Relaxed structures from a DFT study of Zr on Mo's site in MoS2 (R3m)

They can include metastable forms and reference structures, such as a clean host or a free molecule. Learned potentials proposed many of the starting structures, and made any amorphous part.

A periodic cell (Mo15S32Zr, atomic moments summing to 1.7 μB), relaxed in r2SCAN+rVV10 with forces of up to 0.14 eV/Å left:
48
Lattice="6.3508 -3.6667 -6.1949 0 7.3333 -6.1949 6.3508 3.6667 6.1949" pbc="T T T"
S 6.354 -1.707 -7.779
S 4.763 0.945 -7.754
S 3.214 3.646 -7.769
S 6.354 3.669 -7.761
S 1.694 6.359 -7.784
S 11.016 6.361 -7.782
Mo 4.756 -0.867 -6.193
Mo 7.954 -0.868 -6.193
Mo 3.177 1.839 -6.198
Mo 6.354 1.848 -6.198
Mo 1.667 4.545 -6.199
Mo 11.042 4.545 -6.199
Mo 4.776 4.58 -6.201
Mo 7.932 4.581 -6.202
Zr 0.005 7.33 -6.197
Mo 3.239 7.325 -6.2
Mo 6.355 7.322 -6.197
Mo 9.465 7.322 -6.201
S 6.354 -1.707 -4.609
S 4.762 0.952 -4.636
S 7.948 0.951 -4.636
S 3.215 3.648 -4.629
S 9.494 3.648 -4.629
S 6.354 3.673 -4.639
S 1.698 6.355 -4.612
S 4.796 6.41 -4.635
S 7.912 6.409 -4.633
S 11.01 6.356 -4.614
S 4.795 -0.924 -1.566
S 7.912 -0.925 -1.568
S 1.596 4.611 -1.56
S 4.77 4.586 -1.556
S 7.94 4.586 -1.556
S 3.144 7.313 -1.575
S 3.177 1.833 -1.549
S 6.354 1.838 -1.546
S 9.533 1.833 -1.549
S 6.355 7.352 -1.536
Mo 4.755 2.753 0
Mo 7.954 2.753 0
Mo 3.18 5.506 -0.004
Mo 6.355 5.508 -0.003
S 3.179 1.831 1.547
S 6.354 1.838 1.545
S 9.531 1.83 1.545
S 6.354 7.36 1.525
S 4.77 4.589 1.554
S 7.939 4.588 1.554

A periodic cell (Mo15S32Zr, charge +2), relaxed in r2SCAN+rVV10 with forces of up to 0.22 eV/Å left:
48
Lattice="6.3508 -3.6667 -6.1949 0 7.3333 -6.1949 6.3508 3.6667 6.1949" pbc="T T T"
S 6.352 -1.695 -7.761
S 7.948 0.946 -7.75
S 3.224 3.64 -7.771
S 9.48 3.638 -7.774
S 6.351 3.671 -7.756
S 1.704 6.355 -7.775
S 11 6.358 -7.774
S 4.758 0.95 -7.749
Mo 4.755 -0.862 -6.189
Mo 7.954 -0.867 -6.189
Mo 6.353 1.845 -6.195
Mo 1.691 4.537 -6.195
Mo 11.012 4.536 -6.199
Mo 4.774 4.582 -6.198
Mo 7.929 4.583 -6.201
Mo 3.25 7.322 -6.2
Mo 6.355 7.319 -6.189
Mo 9.447 7.316 -6.203
S 6.352 -1.703 -4.625
S 4.756 0.961 -4.637
S 7.952 0.958 -4.638
S 3.222 3.64 -4.625
S 9.482 3.641 -4.629
S 6.353 3.672 -4.637
S 1.703 6.35 -4.622
S 4.801 6.411 -4.628
S 7.903 6.407 -4.625
S 10.998 6.35 -4.627
S 4.803 -0.927 -1.564
S 7.899 -0.929 -1.57
S 3.172 1.826 -1.553
S 9.537 1.827 -1.552
S 4.771 4.585 -1.561
S 7.937 4.583 -1.56
S 6.354 1.84 -1.539
S 6.353 7.361 -1.527
Mo 4.738 2.749 -0.003
Mo 7.968 2.748 -0.002
Mo 3.192 5.501 -0.006
Mo 6.354 5.513 -0.011
Mo 9.511 5.501 -0.003
Zr 6.355 10.979 -0.009
S 6.352 1.847 1.539
S 6.349 7.374 1.511
S 3.179 1.828 1.552
S 9.529 1.824 1.55
S 4.774 4.588 1.552
S 7.931 4.587 1.554

A periodic cell (Mo15S32Zr, charge -2), relaxed in r2SCAN+rVV10:
48
Lattice="6.3508 -3.6667 -6.1949 0 7.3333 -6.1949 6.3508 3.6667 6.1949" pbc="T T T"
Zr 6.352 3.667 -12.369
S 6.352 -1.728 -7.78
S 1.678 6.367 -7.773
S 11.026 6.367 -7.775
S 4.764 0.938 -7.742
S 7.94 0.938 -7.741
S 3.196 3.656 -7.741
S 6.352 3.666 -7.742
S 9.508 3.656 -7.74
S 4.784 6.408 -7.736
S 7.921 6.408 -7.736
Mo 4.754 -0.873 -6.18
Mo 7.949 -0.873 -6.179
Mo 3.188 1.839 -6.18
Mo 6.352 1.845 -6.181
Mo 9.516 1.84 -6.179
Mo 1.625 4.553 -6.179
Mo 4.776 4.576 -6.18
Mo 7.928 4.576 -6.179
Mo 11.079 4.554 -6.178
Mo 3.219 7.319 -6.178
Mo 6.352 7.322 -6.177
Mo 9.486 7.32 -6.177
S 6.351 -1.721 -4.576
S 4.764 0.939 -4.617
S 7.939 0.939 -4.617
S 3.197 3.654 -4.617
S 6.352 3.665 -4.618
S 9.508 3.655 -4.616
S 1.685 6.361 -4.577
S 4.785 6.407 -4.619
S 7.92 6.408 -4.618
S 11.024 6.364 -4.578
S 3.173 1.831 -1.526
S 6.351 1.831 -1.531
S 9.53 1.831 -1.527
S 4.763 4.584 -1.532
S 7.94 4.585 -1.532
S 6.351 7.341 -1.526
Mo 4.762 2.75 0.019
Mo 7.941 2.75 0.018
Mo 6.352 5.504 0.019
S 3.169 1.829 1.559
S 6.352 1.831 1.57
S 9.534 1.83 1.559
S 4.762 4.585 1.57
S 7.942 4.585 1.57
S 6.352 7.344 1.558

A periodic cell (Mo15S32Zr, charge -1, atomic moments summing to 0.8 μB), relaxed in r2SCAN+rVV10:
48
Lattice="6.3508 -3.6667 -6.1949 0 7.3333 -6.1949 6.3508 3.6667 6.1949" pbc="T T T"
S 6.354 -1.71 -7.781
S 4.766 0.948 -7.759
S 7.943 0.948 -7.758
S 3.203 3.65 -7.76
S 6.354 3.665 -7.764
S 1.691 6.361 -7.783
S 11.019 6.362 -7.784
Mo 4.761 -0.861 -6.194
Mo 7.947 -0.861 -6.194
Mo 3.187 1.838 -6.197
Mo 9.522 1.838 -6.198
Mo 6.354 1.851 -6.198
Mo 1.631 4.551 -6.201
Mo 4.781 4.576 -6.202
Mo 7.928 4.576 -6.203
Mo 11.077 4.551 -6.202
Zr 0.003 7.331 -6.197
Mo 3.23 7.314 -6.197
Mo 6.354 7.329 -6.199
Mo 9.478 7.315 -6.198
S 6.354 -1.709 -4.608
S 4.766 0.953 -4.632
S 7.943 0.954 -4.633
S 3.204 3.655 -4.638
S 6.355 3.671 -4.638
S 9.505 3.655 -4.639
S 1.693 6.361 -4.612
S 4.794 6.408 -4.641
S 7.915 6.408 -4.642
S 11.015 6.361 -4.613
S 4.793 -0.924 -1.561
S 7.916 -0.925 -1.562
S 6.354 1.836 -1.55
S 4.766 4.584 -1.551
S 7.943 4.584 -1.552
S 3.155 7.317 -1.566
S 3.172 1.834 -1.541
S 9.537 1.835 -1.541
S 6.354 7.339 -1.547
Mo 4.762 2.75 0.002
Mo 7.946 2.75 0.001
Mo 6.354 5.503 -0.001
S 3.171 1.833 1.54
S 9.537 1.833 1.539
S 6.354 7.345 1.535
S 6.354 1.836 1.551
S 4.766 4.588 1.552
S 7.943 4.588 1.552

A periodic cell (Mo15S32Zr, charge +1, atomic moments summing to 0.8 μB), relaxed in r2SCAN+rVV10 with forces of up to 0.15 eV/Å left:
48
Lattice="6.3508 -3.6667 -6.1949 0 7.3333 -6.1949 6.3508 3.6667 6.1949" pbc="T T T"
S 6.354 -1.693 -7.777
S 4.761 0.954 -7.758
S 7.947 0.952 -7.756
S 3.216 3.639 -7.776
S 6.352 3.666 -7.767
S 1.704 6.353 -7.788
S 11.005 6.354 -7.792
Mo 4.76 -0.859 -6.199
Mo 7.947 -0.861 -6.195
Mo 6.353 1.85 -6.199
Mo 1.666 4.54 -6.211
Mo 11.039 4.539 -6.213
Mo 4.775 4.579 -6.21
Mo 7.929 4.578 -6.211
Mo 3.245 7.317 -6.208
Mo 6.354 7.326 -6.204
Mo 9.455 7.315 -6.214
S 6.351 -1.706 -4.631
S 4.759 0.96 -4.639
S 7.946 0.96 -4.637
S 3.213 3.65 -4.638
S 6.353 3.678 -4.644
S 9.492 3.652 -4.638
S 1.697 6.356 -4.638
S 4.798 6.409 -4.644
S 7.908 6.408 -4.645
S 11.006 6.357 -4.642
S 4.801 -0.926 -1.573
S 7.902 -0.928 -1.577
S 3.173 1.835 -1.55
S 9.535 1.835 -1.555
S 4.768 4.583 -1.556
S 7.938 4.584 -1.559
S 3.139 7.304 -1.581
S 6.352 1.842 -1.547
S 6.354 7.344 -1.546
Mo 4.747 2.749 0
Mo 7.959 2.749 -0.003
Mo 3.182 5.504 -0.005
Mo 6.354 5.506 -0.008
Mo 9.524 5.504 -0.007
S 3.172 1.83 1.542
S 6.355 1.84 1.539
S 9.535 1.828 1.535
S 6.352 7.364 1.514
S 4.77 4.591 1.553
S 7.938 4.589 1.551
Zr 6.354 3.655 6.171

A periodic cell (Mo31S64Zr, charge -2), relaxed in r2SCAN+rVV10:
96
Lattice="-12.7017 0 0 -6.3508 -11 0 -6.3508 -3.6667 12.3898" pbc="T T T"
Zr -19.052 -10.997 0.008
Mo -14.289 -8.247 0.004
Mo -11.115 -8.247 0.004
Mo -7.95 -8.204 0.005
Mo -4.751 -8.204 0.005
Mo -12.702 -5.498 0.004
Mo -9.52 -5.494 0.003
Mo -6.351 -5.486 0.003
Mo -3.182 -5.494 0.003
Mo -11.082 -2.78 0.005
Mo -7.928 -2.753 0.003
Mo -4.772 -2.753 0.003
Mo -1.619 -2.779 0.005
Mo -9.482 -0.009 0.005
Mo -6.351 -0.004 0.003
Mo -3.218 -0.009 0.005
S -15.879 -9.165 1.548
S -9.524 -9.165 1.548
S -12.702 -3.662 1.548
S -12.702 -9.165 1.557
S -6.351 -9.06 1.605
S -14.29 -6.413 1.557
S -11.113 -6.413 1.557
S -7.942 -6.391 1.563
S -4.76 -6.391 1.563
S -9.508 -3.678 1.563
S -6.351 -3.664 1.563
S -3.194 -3.678 1.564
S -11.024 -0.966 1.605
S -1.677 -0.966 1.606
S -7.917 -0.923 1.563
S -4.784 -0.923 1.564
S -19.052 -10.998 4.633
S -15.876 -10.998 4.637
S -12.702 -10.998 4.637
S -9.527 -10.998 4.637
S -17.464 -8.247 4.637
S -14.29 -8.248 4.635
S -11.114 -8.248 4.635
S -7.939 -8.247 4.637
S -15.877 -5.498 4.637
S -12.702 -5.497 4.635
S -9.526 -5.498 4.637
S -6.351 -5.497 4.639
S -14.29 -2.749 4.637
S -11.114 -2.749 4.637
S -7.938 -2.748 4.639
S -4.764 -2.748 4.639
Mo -12.701 -12.831 6.194
Mo -9.526 -12.831 6.192
Mo -17.465 -10.081 6.19
Mo -14.289 -10.081 6.191
Mo -11.114 -10.081 6.191
Mo -7.938 -10.081 6.19
Mo -15.877 -7.331 6.191
Mo -12.702 -7.331 6.189
Mo -9.527 -7.331 6.191
Mo -6.351 -7.331 6.192
Mo -14.289 -4.582 6.191
Mo -11.114 -4.582 6.191
Mo -7.939 -4.582 6.194
Mo -4.763 -4.582 6.194
Mo -12.702 -1.831 6.19
Mo -9.526 -1.831 6.192
S -19.053 -10.998 7.746
S -15.877 -10.997 7.747
S -12.702 -10.995 7.746
S -9.527 -10.997 7.747
S -17.464 -8.248 7.747
S -14.288 -8.247 7.746
S -11.115 -8.247 7.746
S -7.939 -8.248 7.747
S -15.875 -5.5 7.746
S -12.702 -5.499 7.746
S -9.529 -5.499 7.746
S -14.289 -2.748 7.747
S -11.114 -2.748 7.747
S -6.351 -5.498 7.751
S -7.939 -2.748 7.751
S -4.763 -2.748 7.751
S -19.053 -12.831 10.841
S -12.702 -12.731 10.797
S -20.641 -10.081 10.841
S -17.465 -10.081 10.841
S -14.292 -10.06 10.833
S -11.111 -10.059 10.833
S -15.86 -7.343 10.833
S -12.702 -7.331 10.833
S -9.543 -7.343 10.834
S -17.379 -4.63 10.797
S -14.27 -4.589 10.834
S -11.133 -4.589 10.834
S -8.024 -4.63 10.797
S -22.23 -12.832 10.851
S -15.875 -12.832 10.851
S -19.053 -7.328 10.851

A periodic cell (Mo31S64Zr, charge -1, atomic moments summing to 0.8 μB), relaxed in r2SCAN+rVV10:
96
Lattice="-12.7017 0 0 -6.3508 -11 0 -6.3508 -3.6667 12.3898" pbc="T T T"
Zr -6.352 -10.998 0.004
Mo -14.289 -8.247 0.002
Mo -11.115 -8.247 0.002
Mo -7.949 -8.197 0.003
Mo -4.753 -8.195 0.003
Mo -12.702 -5.498 0.002
Mo -9.523 -5.495 0.001
Mo -6.351 -5.482 0.001
Mo -3.179 -5.495 0.001
Mo -11.075 -2.782 0.002
Mo -7.925 -2.755 0.001
Mo -4.776 -2.755 0.001
Mo -1.626 -2.782 0.002
Mo -9.475 -0.015 0.002
Mo -6.351 -0.001 0.001
Mo -3.225 -0.014 0.002
S -15.88 -9.166 1.544
S -9.524 -9.166 1.544
S -12.702 -3.661 1.544
S -12.702 -9.164 1.556
S -6.351 -9.051 1.59
S -14.29 -6.414 1.556
S -11.114 -6.414 1.555
S -7.943 -6.385 1.561
S -4.759 -6.384 1.561
S -9.503 -3.682 1.56
S -6.351 -3.664 1.564
S -3.198 -3.681 1.56
S -11.016 -0.97 1.588
S -1.685 -0.97 1.59
S -7.911 -0.925 1.56
S -4.79 -0.925 1.56
S -19.053 -10.998 4.636
S -15.876 -10.998 4.638
S -12.702 -10.998 4.639
S -9.527 -10.998 4.638
S -17.465 -8.247 4.638
S -14.29 -8.248 4.636
S -11.113 -8.248 4.637
S -7.939 -8.247 4.638
S -15.878 -5.497 4.639
S -12.702 -5.496 4.637
S -9.526 -5.497 4.639
S -6.351 -5.497 4.641
S -14.29 -2.748 4.638
S -11.113 -2.748 4.638
S -7.938 -2.748 4.641
S -4.763 -2.748 4.641
Mo -15.877 -12.831 6.194
Mo -12.702 -12.831 6.196
Mo -9.526 -12.831 6.194
Mo -17.465 -10.081 6.191
Mo -14.289 -10.081 6.192
Mo -11.114 -10.081 6.192
Mo -7.939 -10.081 6.191
Mo -15.877 -7.331 6.192
Mo -12.702 -7.331 6.19
Mo -9.527 -7.331 6.192
Mo -6.351 -7.331 6.194
Mo -14.289 -4.581 6.192
Mo -11.114 -4.581 6.192
Mo -7.939 -4.581 6.196
Mo -4.763 -4.581 6.196
Mo -12.701 -1.831 6.191
S -19.052 -10.997 7.746
S -15.877 -10.997 7.748
S -12.702 -10.995 7.747
S -9.527 -10.997 7.748
S -17.464 -8.248 7.748
S -14.288 -8.247 7.745
S -11.115 -8.247 7.745
S -7.939 -8.248 7.748
S -15.875 -5.499 7.747
S -12.701 -5.499 7.745
S -9.528 -5.499 7.747
S -14.289 -2.748 7.748
S -11.114 -2.748 7.748
S -6.351 -5.498 7.752
S -7.939 -2.747 7.752
S -4.763 -2.747 7.752
S -19.053 -12.83 10.838
S -12.702 -12.721 10.808
S -20.64 -10.081 10.838
S -17.465 -10.081 10.838
S -14.293 -10.053 10.833
S -11.11 -10.052 10.833
S -15.855 -7.348 10.832
S -12.702 -7.331 10.829
S -9.548 -7.348 10.832
S -17.371 -4.635 10.808
S -14.263 -4.592 10.832
S -11.14 -4.591 10.832
S -8.033 -4.635 10.806
S -22.231 -12.832 10.851
S -15.875 -12.832 10.851
S -19.053 -7.328 10.85

A periodic cell (Mo15S32Zr, net moment 2 μB), relaxed in HSE06 with forces of up to 0.11 eV/Å left:
48
Lattice="6.3508 -3.6667 -6.1949 0 7.3333 -6.1949 6.3508 3.6667 6.1949" pbc="T T T"
S 6.353 -1.698 -7.761
S 3.22 3.642 -7.754
S 9.487 3.642 -7.755
S 1.698 6.355 -7.76
S 11.011 6.357 -7.758
S 7.946 0.947 -7.737
S 4.762 0.951 -7.737
S 6.353 3.668 -7.742
S 4.797 6.409 -7.744
S 7.908 6.407 -7.747
Mo 4.758 -0.857 -6.195
Mo 7.954 -0.863 -6.194
Mo 3.179 1.838 -6.197
Mo 6.356 1.849 -6.197
Mo 1.682 4.532 -6.2
Mo 11.027 4.53 -6.201
Mo 4.779 4.58 -6.199
Mo 7.93 4.579 -6.2
Mo 6.355 7.325 -6.197
Mo 9.451 7.323 -6.201
S 4.761 0.953 -4.652
S 7.948 0.95 -4.653
S 6.354 3.671 -4.655
S 4.798 6.409 -4.651
S 6.353 -1.7 -4.631
S 3.221 3.643 -4.642
S 9.487 3.643 -4.643
S 1.702 6.351 -4.637
S 7.908 6.407 -4.649
S 11.006 6.352 -4.641
S 3.178 1.837 -1.53
S 6.354 1.838 -1.53
S 9.532 1.836 -1.528
S 4.769 4.588 -1.537
S 7.939 4.588 -1.537
S 6.354 7.354 -1.515
Zr 0.008 0.006 -0.003
Mo 3.252 -0.004 -0.005
Mo 4.76 2.754 0
Mo 7.951 2.754 -0.001
Mo 3.178 5.504 -0.002
Mo 6.355 5.505 -0.002
S 3.178 1.834 1.526
S 6.355 1.837 1.529
S 9.532 1.832 1.523
S 4.77 4.589 1.537
S 7.939 4.588 1.537
S 6.354 7.36 1.504

A periodic cell (Mo15S32Zr, charge -1, net moment 1 μB), relaxed in HSE06 with forces of up to 0.13 eV/Å left:
48
Lattice="6.3508 -3.6667 -6.1949 0 7.3333 -6.1949 6.3508 3.6667 6.1949" pbc="T T T"
S 6.354 -1.71 -7.762
S 1.69 6.362 -7.764
S 11.019 6.363 -7.765
S 4.765 0.948 -7.739
S 7.943 0.949 -7.739
S 3.202 3.651 -7.741
S 6.354 3.666 -7.745
S 9.505 3.651 -7.742
S 4.793 6.41 -7.737
S 7.915 6.409 -7.737
Mo 4.761 -0.862 -6.194
Mo 7.948 -0.862 -6.194
Mo 3.187 1.837 -6.197
Mo 6.354 1.85 -6.198
Mo 9.523 1.838 -6.198
Mo 1.632 4.55 -6.201
Mo 4.781 4.575 -6.202
Mo 7.928 4.575 -6.203
Mo 11.078 4.55 -6.202
Zr 0.003 7.33 -6.197
Mo 3.231 7.314 -6.197
Mo 6.355 7.328 -6.199
Mo 9.479 7.314 -6.198
S 4.766 0.953 -4.651
S 7.944 0.954 -4.652
S 3.204 3.655 -4.657
S 6.355 3.671 -4.657
S 9.505 3.655 -4.658
S 4.794 6.408 -4.661
S 7.915 6.408 -4.661
S 6.354 -1.709 -4.627
S 1.693 6.361 -4.631
S 11.016 6.361 -4.632
S 3.171 1.835 -1.522
S 6.354 1.837 -1.531
S 9.536 1.836 -1.522
S 4.766 4.585 -1.532
S 7.942 4.585 -1.532
S 6.354 7.339 -1.528
Mo 4.762 2.749 0.002
Mo 7.947 2.749 0.001
Mo 6.355 5.503 -0.001
S 3.171 1.833 1.521
S 6.355 1.836 1.532
S 9.537 1.833 1.52
S 4.766 4.588 1.533
S 7.943 4.588 1.533
S 6.354 7.345 1.516

A periodic cell (Mo15S32Zr, charge -2), relaxed in HSE06 with forces of up to 0.13 eV/Å left:
48
Lattice="6.3508 -3.6667 -6.1949 0 7.3333 -6.1949 6.3508 3.6667 6.1949" pbc="T T T"
Zr 6.353 3.666 -12.369
S 6.351 -1.727 -7.761
S 1.677 6.368 -7.754
S 11.025 6.368 -7.755
S 4.764 0.939 -7.723
S 7.939 0.939 -7.722
S 3.195 3.657 -7.722
S 6.352 3.667 -7.723
S 9.508 3.657 -7.721
S 4.783 6.409 -7.717
S 7.921 6.409 -7.717
Mo 4.755 -0.874 -6.18
Mo 7.949 -0.874 -6.179
Mo 3.188 1.839 -6.18
Mo 6.352 1.844 -6.181
Mo 9.517 1.839 -6.179
Mo 1.625 4.552 -6.179
Mo 4.777 4.575 -6.18
Mo 7.929 4.576 -6.179
Mo 11.08 4.554 -6.178
Mo 3.22 7.319 -6.178
Mo 6.353 7.321 -6.177
Mo 9.486 7.319 -6.177
S 6.351 -1.721 -4.595
S 4.764 0.939 -4.636
S 7.939 0.939 -4.636
S 3.197 3.654 -4.636
S 6.352 3.665 -4.638
S 9.508 3.655 -4.635
S 1.685 6.361 -4.596
S 4.785 6.407 -4.638
S 7.92 6.408 -4.637
S 11.024 6.364 -4.597
S 3.173 1.831 -1.507
S 6.351 1.832 -1.512
S 9.529 1.831 -1.508
S 4.763 4.585 -1.513
S 7.939 4.585 -1.513
S 6.351 7.341 -1.507
Mo 4.763 2.749 0.019
Mo 7.941 2.749 0.018
Mo 6.352 5.503 0.019
S 3.169 1.829 1.54
S 9.534 1.83 1.539
S 6.352 7.344 1.539
S 6.352 1.831 1.551
S 4.762 4.585 1.551
S 7.942 4.585 1.551

A periodic cell (Mo15S32Zr), relaxed in HSE06:
48
Lattice="6.3508 -3.6667 -6.1949 0 7.3333 -6.1949 6.3508 3.6667 6.1949" pbc="T T T"
S 1.704 6.353 -7.755
S 11.005 6.354 -7.756
S 6.355 -1.69 -7.744
S 4.763 0.961 -7.738
S 7.946 0.961 -7.738
S 3.205 3.643 -7.742
S 9.503 3.644 -7.741
S 6.354 3.667 -7.745
S 4.803 6.407 -7.74
S 7.905 6.407 -7.74
Mo 4.763 -0.846 -6.193
Mo 7.947 -0.845 -6.192
Mo 3.184 1.836 -6.195
Mo 9.526 1.837 -6.194
Mo 6.355 1.855 -6.196
Mo 1.634 4.542 -6.204
Mo 11.076 4.542 -6.205
Mo 4.78 4.573 -6.204
Mo 7.929 4.573 -6.204
Mo 3.249 7.307 -6.199
Mo 9.461 7.307 -6.201
S 3.206 3.651 -4.659
S 6.354 3.676 -4.657
S 9.503 3.653 -4.658
S 4.803 6.405 -4.662
S 7.906 6.406 -4.663
S 6.354 -1.693 -4.646
S 4.763 0.965 -4.648
S 7.946 0.967 -4.647
S 1.704 6.356 -4.649
S 11.004 6.356 -4.65
S 3.168 1.836 -1.519
S 6.353 1.842 -1.529
S 9.539 1.837 -1.52
S 4.765 4.582 -1.53
S 7.942 4.582 -1.531
S 6.354 7.33 -1.53
Mo 6.354 0.001 -0.005
Mo 4.757 2.746 0.006
Mo 7.951 2.747 0.004
Mo 6.355 5.496 0.001
Zr 6.354 10.985 -0.008
S 3.167 1.832 1.522
S 6.355 1.837 1.534
S 9.541 1.832 1.519
S 4.766 4.587 1.538
S 7.943 4.587 1.537
S 6.354 7.341 1.516

A periodic cell (Mo15S32Zr, charge +2), relaxed in HSE06 with forces of up to 0.12 eV/Å left:
48
Lattice="6.3508 -3.6667 -6.1949 0 7.3333 -6.1949 6.3508 3.6667 6.1949" pbc="T T T"
S 3.233 3.633 -7.758
S 9.471 3.633 -7.76
S 7.893 6.404 -7.751
S 6.351 -1.683 -7.742
S 4.755 0.956 -7.732
S 7.95 0.953 -7.733
S 6.351 3.669 -7.74
S 1.712 6.346 -7.747
S 10.993 6.349 -7.745
S 4.807 6.406 -7.746
Mo 4.756 -0.85 -6.19
Mo 7.951 -0.855 -6.19
Mo 6.354 1.845 -6.194
Mo 1.716 4.517 -6.198
Mo 10.99 4.516 -6.201
Mo 4.777 4.583 -6.197
Mo 7.927 4.583 -6.199
Mo 3.266 7.323 -6.2
Mo 6.353 7.319 -6.193
Mo 9.43 7.317 -6.203
S 4.754 0.963 -4.653
S 7.954 0.961 -4.654
S 6.353 3.671 -4.654
S 1.712 6.343 -4.654
S 10.99 6.343 -4.66
S 6.352 -1.692 -4.647
S 3.231 3.634 -4.637
S 9.473 3.635 -4.64
S 4.806 6.408 -4.643
S 7.896 6.405 -4.642
S 3.171 1.827 -1.534
S 6.352 1.843 -1.52
S 9.536 1.827 -1.534
S 4.774 4.585 -1.541
S 7.932 4.585 -1.54
S 6.354 7.37 -1.507
Mo 4.734 2.75 -0.001
Mo 7.973 2.749 -0.001
Mo 3.196 5.501 -0.004
Mo 6.354 5.521 -0.006
Mo 9.509 5.5 -0.001
S 3.176 1.827 1.533
S 6.352 1.846 1.519
S 9.532 1.822 1.531
S 4.776 4.588 1.536
S 7.929 4.586 1.538
S 6.351 7.38 1.492
Zr 6.358 3.663 6.186

A periodic cell (Mo15S32Zr, charge +1, net moment 1 μB), relaxed in HSE06 with forces of up to 0.15 eV/Å left:
48
Lattice="6.3508 -3.6667 -6.1949 0 7.3333 -6.1949 6.3508 3.6667 6.1949" pbc="T T T"
S 6.352 -1.69 -7.757
S 3.218 3.639 -7.76
S 9.486 3.638 -7.761
S 1.708 6.351 -7.769
S 4.805 6.407 -7.751
S 7.894 6.402 -7.762
S 10.995 6.351 -7.767
S 4.762 0.965 -7.743
S 7.948 0.959 -7.742
S 6.352 3.668 -7.748
Mo 4.765 -0.834 -6.2
Mo 7.948 -0.844 -6.199
Mo 6.357 1.853 -6.199
Mo 1.675 4.533 -6.211
Mo 11.034 4.523 -6.213
Mo 4.777 4.577 -6.207
Mo 7.929 4.58 -6.208
Mo 3.258 7.312 -6.209
Mo 9.428 7.304 -6.213
S 6.35 -1.701 -4.653
S 4.76 0.966 -4.653
S 7.95 0.962 -4.652
S 3.216 3.646 -4.651
S 9.489 3.648 -4.65
S 6.354 3.676 -4.661
S 1.704 6.352 -4.657
S 4.804 6.407 -4.661
S 7.899 6.402 -4.652
S 10.995 6.352 -4.662
S 3.172 1.837 -1.53
S 6.352 1.842 -1.537
S 9.537 1.833 -1.528
S 4.769 4.585 -1.54
S 7.939 4.584 -1.542
S 6.351 7.344 -1.529
Mo 6.358 -0.001 -0.01
Mo 4.754 2.748 -0.004
Mo 7.955 2.75 -0.005
Mo 3.181 5.506 -0.005
Mo 6.356 5.504 -0.007
Mo 9.525 5.503 -0.006
S 3.171 1.831 1.515
S 6.355 1.838 1.526
S 9.538 1.825 1.51
S 4.771 4.588 1.533
S 7.939 4.586 1.534
S 6.351 7.358 1.5
Zr 6.352 3.656 6.172

A periodic cell (Mo15S32Zr, net moment 2 μB), relaxed in DD-RSH-CAM:
48
Lattice="6.3508 -3.6667 -6.1949 0 7.3333 -6.1949 6.3508 3.6667 6.1949" pbc="T T T"
S 6.353 -1.697 -7.762
S 3.22 3.643 -7.753
S 9.488 3.642 -7.754
S 1.699 6.355 -7.762
S 11.01 6.357 -7.761
S 7.947 0.947 -7.736
S 4.762 0.95 -7.736
S 6.353 3.669 -7.741
S 4.797 6.41 -7.743
S 7.908 6.408 -7.746
Mo 4.757 -0.858 -6.194
Mo 7.954 -0.863 -6.194
Mo 3.179 1.838 -6.197
Mo 6.355 1.849 -6.197
Mo 1.681 4.534 -6.2
Mo 11.028 4.532 -6.201
Mo 4.778 4.58 -6.199
Mo 7.931 4.58 -6.2
Mo 3.251 7.327 -6.2
Mo 6.355 7.324 -6.197
Mo 9.454 7.323 -6.201
S 4.761 0.953 -4.653
S 7.948 0.951 -4.653
S 6.354 3.671 -4.656
S 4.799 6.409 -4.652
S 7.909 6.407 -4.65
S 6.354 -1.699 -4.63
S 3.221 3.643 -4.643
S 9.488 3.643 -4.643
S 1.703 6.351 -4.635
S 11.005 6.352 -4.638
S 3.178 1.836 -1.529
S 6.354 1.838 -1.529
S 9.532 1.836 -1.528
S 4.769 4.587 -1.537
S 7.939 4.588 -1.537
S 6.354 7.354 -1.514
Zr 0.007 0.004 -0.003
Mo 4.758 2.754 0
Mo 7.952 2.754 -0.001
Mo 3.179 5.505 -0.002
Mo 6.355 5.506 -0.002
S 3.178 1.833 1.526
S 6.355 1.837 1.528
S 9.532 1.832 1.523
S 4.77 4.589 1.536
S 7.939 4.588 1.536
S 6.354 7.36 1.503

A periodic cell (Mo15S32Zr, charge -1, net moment 1 μB), relaxed in DD-RSH-CAM with forces of up to 0.12 eV/Å left:
48
Lattice="6.3508 -3.6667 -6.1949 0 7.3333 -6.1949 6.3508 3.6667 6.1949" pbc="T T T"
S 6.354 -1.71 -7.761
S 1.69 6.362 -7.764
S 11.019 6.363 -7.765
S 4.765 0.948 -7.739
S 7.943 0.949 -7.739
S 3.202 3.651 -7.741
S 6.354 3.666 -7.744
S 9.505 3.652 -7.741
S 4.792 6.41 -7.737
S 7.915 6.41 -7.737
Mo 4.761 -0.862 -6.194
Mo 7.948 -0.862 -6.194
Mo 3.187 1.837 -6.197
Mo 6.354 1.85 -6.198
Mo 9.523 1.838 -6.198
Mo 1.632 4.55 -6.201
Mo 4.781 4.575 -6.202
Mo 7.928 4.575 -6.203
Mo 11.078 4.55 -6.202
Zr 0.003 7.33 -6.197
Mo 3.231 7.314 -6.197
Mo 6.355 7.328 -6.199
Mo 9.479 7.314 -6.198
S 4.766 0.953 -4.652
S 7.944 0.954 -4.652
S 3.204 3.655 -4.658
S 6.355 3.671 -4.657
S 9.505 3.655 -4.658
S 4.794 6.408 -4.661
S 7.915 6.408 -4.661
S 6.354 -1.709 -4.627
S 1.693 6.361 -4.632
S 11.016 6.361 -4.632
S 3.171 1.835 -1.521
S 6.354 1.837 -1.531
S 9.536 1.836 -1.522
S 4.766 4.585 -1.532
S 7.942 4.585 -1.532
S 6.354 7.339 -1.528
Mo 4.762 2.749 0.002
Mo 7.947 2.749 0.001
Mo 6.355 5.502 -0.001
S 3.171 1.833 1.52
S 6.355 1.836 1.532
S 9.537 1.833 1.52
S 4.766 4.588 1.533
S 7.943 4.588 1.533
S 6.354 7.345 1.516
